Q: What does HSE03 give for InPd (space group P63/mmc, No. 194)?
A: The D(E) averaged from about 0.2 eV below to about 0.2 eV above E_F is 0.319 states/eV per atom and the Fermi velocity averaged over the Fermi surface is 9.804 10⁵ m/s.

Task: estimate the PET-OMAD-S (machine-learned potential) result for magnesium germanium nitride (space group R-3m, No. 166) (+0.5% [11-20] uniaxial strain).
Answer: lattice thermal conductivity (κ_xx + κ_yy + κ_zz)/3 at room temperature 19.50 W m⁻¹ K⁻¹, basal-plane (⊥ c) lattice thermal conductivity at room temperature 21.33 W m⁻¹ K⁻¹, c-axis lattice thermal conductivity at room temperature 15.83 W m⁻¹ K⁻¹ and directionally averaged lattice thermal conductivity at room temperature without isotope scattering 20.63 W m⁻¹ K⁻¹

Q: What does PET-OMat-S+D3(BJ) (machine-learned potential) give for ZrRhP (space group F-43m, No. 216)?
A: The formation energy per atom is -1.05 eV/atom.

Task: estimate the LDA result for TiCrSe2 (space group P-31m, No. 162) (remark: doubtful).
Answer: net magnetic moment μ 0.54 μ_B/atom

Q: What does r²SCAN+D3(BJ)-ATM give for VTi2Se6 (space group R-3, No. 148)?
A: The V/N is 21.4 Å3/atom.

Q: What does LAK give for Ta4WMoPt2 (space group Amm2, No. 38) (remark: doubtful: it includes the strain energy of another functional's geometry)?
A: The formation energy per atom is -0.35 eV/atom.

Task: estimate the HSE06 result for Ga3AlPAs3 (space group P3m1, No. 156) (+2% biaxial (0001) strain at constant perpendicular cell length).
Answer: mean nearest-neighbour (NN) spacing 2.454 angstrom, minimum distance from Al to its nearest neighbors 2.475 angstrom and maximum distance from Al to its first-shell neighbors 2.482 angstrom

Q: What does PBEsol+DMFT give for C15 ZrCo2 (space group Fd-3m) (-1.6% uniaxial strain along [001])?
A: The largest local d moment surviving at long times in the paramagnet is 0.237 μB, the largest instantaneous d-electron local moment is 1.479 μB and the quasiparticle mass enhancement is 1.417.

Task: estimate the rev-vdW-DF2 result for LaAuInGa2 (space group C2).
Answer: D(E) averaged from about 0.4 eV below to about 0.4 eV above E_F 0.333 states/eV per atom

Task: estimate the SevenNet-0 (machine-learned potential) result for Na3SeO4F (space group P-43m).
Answer: V/N 14.6 Å3/atom

Task: estimate the PBEsol result for SrNi2In3 (space group P6/mmm, No. 191).
Answer: formation energy per atom -0.23 eV/atom

Task: estimate the r²SCAN result for TiS2 (space group P42/mnm) (at 4 GPa).
Answer: a 5.783 angstrom, c lattice constant 3.381 angstrom, density 3.289 g/cm³, mean nearest-neighbour (NN) spacing 2.349 angstrom, minimum distance from S to its nearest neighbors 2.349 angstrom and maximum distance from S to its first-shell neighbors 2.458 angstrom
In the lab, TiS2 (P-3m1) at ambient pressure shows a density of 3.28 g/cm³.

Q: What does LDA give for ilmenite-type zinc metastannate (space group R-3, No. 148) (+3.6% [0001] uniaxial strain)?
A: The theoretical E_g^dir is 1.557 eV.
As measured, unstrained ZnSnO3 (R-3) has an optical gap of 3.7 eV (at an unstated temperature, by optical absorption).

Task: estimate the PBEsol result for RbPtO6I (space group P312, No. 149) (remark: without LO-TO splitting).
Answer: highest-frequency Γ mode without LO–TO splitting 645 cm^-1

Task: estimate the r²SCAN result for Na2SiSeO6 (space group R3, No. 146) (+2.25% isotropic strain within the (11-20) plane).
Answer: c lattice constant 16.18 angstrom, density 3.802 g/cm³, mean nearest-neighbour (NN) spacing 1.887 angstrom, minimum distance from Si to its nearest neighbors 1.775 angstrom, maximum distance from Si to its first-shell neighbors 1.825 angstrom and relative change in the (11-20) interplanar spacing -1.014 %

Task: estimate the PET-OMat-S (machine-learned potential) result for SbRuF6 (space group R-3, No. 148).
Answer: elastic stiffness constant C44 28.14 GPa, ν (Hill average) 0.154, longitudinal acoustic velocity (polycrystalline average) 2.941 km/s, transverse elastic wave velocity in the polycrystal 1.881 km/s and elastic-constant Debye temperature T_D 243.3 K